Compound & Symmetry & Method & Remark & Result & measured \\
\hline
Ga4SbAs3 & P-43m & the study of doping limits (r²SCAN+rVV10, against HSE06's band edges) & - & n-type doping limit below the CBM -0.53 eV; p-type pinning level E_pin − E_VBM -0.85 eV & - \\
LiTa4Se8 & P63/mmc & r²SCAN+rVV10 & - & total magnetic moment per atom 0.00 μB/atom & - \\
Bi2Te2S & R-3m & HSE06+D3 & - & atomic volume 29.5 Å³ per atom & volume 32.29 Å³/atom (diffraction) \\
SiSe & Cmc21 & vdW-DF-cx & - & mass density 3.75 g/cm³; signed distance to the hull of all other phases (positive above) 39 meV atom⁻¹ & - \\
LiY2Sc3Si2Te & I4/mmm & DFT-r2SCAN & the magnetic order is undecided & total magnetic moment per atom 0.25 μB/atom & - \\
Ag2InGaSe4 & I-4 & DFT-HSE06 & - & theoretical direct gap Eg^dir 1.18 eV; theoretical band gap with SOC 1.12 eV & AgGa0.5In0.5Se2 (alloy, I-42d): band gap 1.4 eV (optical transmission edge) \\
MoTe(11-20) & P63/m & DFT (LDA) & - & WF 5.03 eV & - \\
RbAlTe2 & C2/c & DFT-HSE06 & - & theoretical direct gap Eg^dir 3.09 eV; theoretical band gap with SOC 2.63 eV & - \\
V12ReOs3 & Pm-3m & DFT-PBEsol & - & G 105 GPa; Young's modulus 277 GPa & - \\
Si2O(BO3)2 & R-3 & r²SCAN+rVV10 & - & self-trapping energy EST of a hole 0.90 eV; ε_STH − ε_VBM 2.33 eV; energy level above the VBM of a hole self-trapped on O 2.33 eV & - \\
U(HPO3)2 & P-3m1 & r²SCAN+rVV10 & - & atomic volume 13.6 Å³ per atom & - \\
Na2Se2(10-10) & P63/mmc & r²SCAN+rVV10 & - & surface formation energy 0.39 J/m^2 & - \\
BaSc2Cu9 & R-3m & DFT-r2SCAN & - & E_surf for the lowest-energy termination of the most easily formed face 0.31 J/m^2 & - \\
Mg2GeO4 & P4122 & DFT-r2SCAN & - & total magnetic moment per atom 0.00 μB/atom & - \\
B2 ScPt & Pm-3m & DFT-PBEsol & - & formation energy from the elements -1.21 eV/atom & formation enthalpy -209.6 kJ/mol \\
ScTi2GeN2 & P63mc & DFT-r2SCAN & - & formation energy from the elements -1.54 eV/atom & - \\